Simulation summary

crystal & symmetry & system & theory & remark & result & expt. \\
\hline
HfO2 & P42/nmc & - & SevenNet-l3i5 (machine-learned potential) & - & volume 11.3 Å³/atom & HfO2 (P21/c): volume 11.53 Å³/atom (diffraction) \\
HfZrVS6 & P312 & - & PBEsol & doubtful: it includes the strain energy of another functional's geometry & energy of formation -1.37 eV/atom & - \\
cubic CdS & F$\bar{4}$3m, No. 216 & substitutional Sb impurity at the Cd site ($\mathrm{Sb_{Cd}}$), 1 in 16 & r2SCAN & - & lattice constant a 5.929 Å; mean distance from the doped site to its 4 nearest neighbours 2.683 Å; change in volume per atom 2.337 % & - \\
(110) ZnAgAu$_2$ surface & P4/mmm, No. 123 & 6.3 Å film & r2SCAN & - & mean distance to the nearest neighbour 2.704 Å; distance between the film's outermost nuclei 4.532 Å; shortest distance between two atoms 2.619 Å & - \\
(010) SnZnKCs surface & Ama2, No. 40 & 12.3 Å film & PET-OMAD-S (machine-learned potential) & - & surface energy 0.35 J/m2 & - \\
Zn$_2$BeSe$_2$Te & P3m1, No. 156 & - & DD-r2SCANH & - & calculated widest gap near the Fermi level 2.722 eV; calculated gap between filled and empty levels 2.722 eV & - \\
D019 Ir$_3$Mo & - & substitutional Sr impurity at the Mo site ($\mathrm{Sr_{Mo}}$), 1 in 6 & PBEsol & - & density of states within about 0.4 eV of the Fermi level 0.545 states/eV per atom & - \\
InSe$_2$ & - & neutral Se vacancy ($\mathrm{V_{Se}}$) (next to 3 In) in a sheet, 24-atom cell, In-rich & r2SCAN+D3(BJ)-ATM & - & defect formation energy 1.35 eV & - \\
Ga$_3$Al$_2$NP$_4$ & C2, No. 5 & - & MACE-MPA-0+D3(BJ) (machine-learned potential) & - & bulk modulus 100 GPa & - \\
CdK$_2$O$_2$ & Pbcn, No. 60 & substitutional Ca impurity at the K site ($\mathrm{Ca_{K}}$), 1 in 16 & r2SCAN & - & lattice constant a 9.917 Å; lattice constant b 6.169 Å; lattice constant c 6.210 Å; mean distance from the doped site to its 4 nearest neighbours 2.311 Å; change in volume per atom -0.413 % & - \\
(100) CuThAsO surface & P4/nmm, No. 129 & 7.9 Å film & N12-SX & doubtful: this k-mesh is coarse for a metal & electron affinity 2.65 eV & - \\
VAlO$_4$ & Cmcm, No. 63 & - & PBEsol & - & hole mass (harmonic mean over directions) 1.871 m_e; shear modulus (Hill average) 70.16 GPa; Young's modulus (Hill average) 174.6 GPa; highest zone-centre vibration of the computed cell 978.6 cm⁻¹; Poisson's ratio (Hill average) 0.244; longitudinal speed of sound in a polycrystal 7.551 km/s & - \\
SnCdRb$_2$Cl$_6$ & R$\bar{3}$, No. 148 & substitutional Ca impurity at the Rb site ($\mathrm{Ca_{Rb}}$), 1 in 8 & PBEsol+D3(BJ) & doubtful: it includes the strain energy of another functional's geometry & substitution energy -0.07 eV & - \\
(001) TaTi$_2$Si$_6$ surface & C222, No. 21 & 13.1 Å film & PBEsol & - & surface energy 2.20 J/m2 & - \\
Li2B2S5 & Cmcm & Ge substituting for B, 1 in 8 & LAK & - & net spin moment of the cell 1 μB; largest spin moment on one atom 0.288 μB & - \\
Sn$_2$GeSiO$_8$ & Imm2, No. 44 & - & HSEsol & - & calculated band gap 3.71 eV & - \\
Li$_2$AgNaRb$_4$Te$_4$ & I$\bar{4}$2m, No. 121 & - & PBEsol & - & bulk modulus 20 GPa & - \\
Cu$_2$AgPSe$_4$ & I$\bar{4}$2m, No. 121 & substitutional Mn impurity at the Cu site ($\mathrm{Mn_{Cu}}$), 1 in 8 & PBEsol+DMFT & - & largest lasting moment of a d shell in the paramagnet 4.736 μB; largest instantaneous moment of a d shell 4.766 μB & - \\
SnS$_2$ & R$\bar{3}$m, No. 166 & free-standing 2D crystal, 3 layers & HSE06+D3 & - & calculated band gap 2.45 eV & SnS2 (P-3m1): band gap 2.27 eV (monolayer) \\
In4Al3P7 & R3m & neutral Al vacancy (site 2 of 3), 42-atom cell & r2SCAN+D4 & doubtful: the moment doesn't fit the electron count, so bands are partly filled on this k-mesh & net spin moment of the cell 0.875 μB; largest spin moment on one atom 0.089 μB & - \\
Ca2Cu3Ge & P63/mmc & Si substituting for Ge, 1 in 6 & r2SCAN+D3(BJ)-ATM & - & density of states within about 0.4 eV of the Fermi level 0.390 states/eV per atom & - \\
CrAsS4 & C2/m & - & optB88-vdW & - & largest spin moment on one atom 2.900 μB & - \\
CuCo$_3$Pt$_2$Ti$_2$ & Pm, No. 6 & - & r2SCAN & - & density of states within about 0.4 eV of the Fermi level 0.667 states/eV per atom; spin polarisation near the Fermi level -35.94 %; largest spin moment on one atom 1.716 μB; energy of mixing from TiPtCu2 and TiPtCo2 in the P21/m structure 11.95 meV/atom & - \\
CsMo3S3 & P63/m & (0001) surface, 11.0 Å film & PBEsol & - & work function 4.20 eV & - \\
KLiHgF6 & P312 & (11-20) surface, 8.1 Å film & HSE06 & doubtful: the cells may differ in a second way, such as a distortion that only some of them made, so their differences needn't come from the stated change & electron affinity 8.14 eV & - \\
(10$\bar{1}$0) PtTi$_6$Ge$_2$ surface & P$\bar{6}$2m, No. 189 & 6.2 Å film & PBEsol & - & density of states within about 0.2 eV of the Fermi level 1.484 states/eV per atom & - \\
(11$\bar{2}$0) Bi$_2$TiHf$_3$P$_2$ surface & P3m1, No. 156 & 7.5 Å film & PBEsol & - & density of states within about 0.2 eV of the Fermi level 0.648 states/eV per atom & - \\
Ga$_2$ZnRh$_2$Mg & P$\bar{3}$m1, No. 164 & neutral Mg vacancy ($\mathrm{V_{Mg}}$), 36-atom cell & r2SCAN & - & mean outward shift of the defect site's first shell of neighbours -0.088 Å; largest shift of a host atom 0.290 Å & - \\
(0001) Ru$_3$Nb surface & P6$_3$/mmc, No. 194 & 8.7 Å film & SevenNet-l3i5 (machine-learned potential) & - & surface energy 1.84 J/m2 & - \\
Mo$_2$W$_5$Nb & C2/m, No. 12 & neutral Mo vacancy ($\mathrm{V_{Mo}}$), 24-atom cell, from the pure elements & HSE06 & doubtful: it includes the strain energy of another functional's geometry & defect formation energy 4.52 eV & - \\
Mn$_2$Cl$_2$BrI & Cm, No. 8 & neutral interstitial Mn ($\mathrm{Mn_{i}}$), 24-atom cell, from the pure elements & r2SCAN+rVV10 & - & defect formation energy 2.72 eV & - \\
TmMg & Pm$\bar{3}$m, No. 221 & - & LDA & - & net moment 0.58 μB/atom & - \\